Calculated properties

* Sr4SSe3 in Pmmm: PET-MAD-S 1.6+D3(BJ) (machine-learned potential) G_Hill 32.64 GPa, E_Hill 79.77 GPa, Voigt-Reuss-Hill Poisson ratio ν_VRH 0.222, speed of sound (longitudinal, polycrystalline) 4.576 km s⁻¹, shear sound speed (polycrystalline) 2.736 km s⁻¹, elastic Debye temperature θD 291.8 K
* LiInCaS3 in No. 12: r²SCAN+rVV10 V/N 19.9 A^3/atom
* Bi2Ba2O2Te3 in No. 12: r2SCAN meta-GGA calculated bandgap energy 1.50 eV
* IrCaB in No. 187: DFT-LDA calculated bandgap energy 0.00 eV
* orthorhombic PtGe: HSE12s calculated bandgap energy 0.00 eV; vs lab value: band gap 0 eV (a metal, no gap)
* ZnNiHfMg in No. 216, cell parameters taken from MgHfPtZn: r2SCAN meta-GGA min. optical phonon freq. at Γ (imag. as negative) 89.14 cm-1
* HfTa3CN3 in Pm-3m, on the lattice of HfZr3CN3: DFT-LDA density of states N(E) averaged over approximately EF ± 0.2 eV 0.435 states/eV per atom
* HfMoS2Te2 in P-6m2: rVV10 min. optical phonon freq. at Γ (imag. as negative) 21.66 cm-1
* InScSe2 in No. 194, (0001) plane strained biaxially by +1%: r2SCAN meta-GGA (remark: without LO-TO splitting) highest optical phonon frequency at Γ 287 cm-1
* InPtHfLi in No. 216: PET-OMAD-S (machine-learned potential) min. optical phonon freq. at Γ (imag. as negative) 132.5 cm-1, mean phonon thermal conductivity κph at a temperature of 300 K 7.216 W/(m·K), Tr(κL)/3 at 300 K with zero isotopic mass variance 7.285 W/(m·K)
* stannite Cu2CdGeSe4 in I-42m: PET-OMat-S+D3(BJ) (machine-learned potential) V/N 22.9 A^3/atom
* CsRbBr2F2 in I4mm, at 2 GPa: HSE06 hybrid DFT calculated bandgap energy 3.83 eV
* ordered Hf0.5Ti0.5Se2 in No. 10, (100) plane strained biaxially by -1%: r²SCAN+D3(BJ) min. optical phonon freq. at Γ (imag. as negative) -51.88 cm-1
* IrNaSe2 in No. 166: PET-OMAD-S (machine-learned potential) highest Γ-point phonon frequency of the simulation cell 216.5 cm-1
* delafossite ScCuO2 in R-3m, +0.5% biaxial strain in the (11-20) plane: r2SCAN meta-GGA calculated bandgap energy 2.44 eV; vs lab value: unstrained ScCuO2 (3-layer polytype, R-3m): optical gap 3.88 eV (powder, UV-vis absorption spectra)
* Bi2ZrCa in No. 166, uniaxial [1-100] strain of +2.4%: DFT-LDA density of states N(E) averaged over approximately EF ± 0.2 eV 0.284 states/eV per atom, avg. Fermi velocity vF 5.228 10⁵ m/s
* SrCaSc2As2O2 in Pm: r2SCAN meta-GGA ΔEf -2.36 eV/atom
* Zr2Si in I4/mcm: DFT (PBEsol) ΔEf -0.85 eV/atom; vs lab value: formation enthalpy -208.5 kJ/mol (tetragonal)
* GaIn2PSb2 in No. 115: DFT (PBEsol) min. optical phonon freq. at Γ (imag. as negative) 33.00 cm-1
* Sn4Ge7Si in No. 156, (0001) plane strained biaxially by -1%: GAM density of states N(E) averaged over approximately EF ± 0.4 eV 0.154 states/eV per atom
* HfZrN2 in P63/mmc: DFT (PBEsol) min. optical phonon freq. at Γ (imag. as negative) 82.69 cm-1, ρab (phonon-limited, 300 K) 35.78 μΩ·cm, phonon resistivity ρph parallel to c at T = 300 K 13.71 μΩ·cm, electron-phonon coupling constant λ 0.124, mean free path le of conduction electrons at 300 K 22.97 nm
* PbPd7 in No. 139: r2SCAN meta-GGA ΔEf -0.15 eV/atom
* TaBa3N3 in No. 63: DFT-LDA calculated smallest direct gap 0.401 eV
* HgLi2SiSe4 in No. 121: r²SCAN+SOC calculated bandgap energy 1.59 eV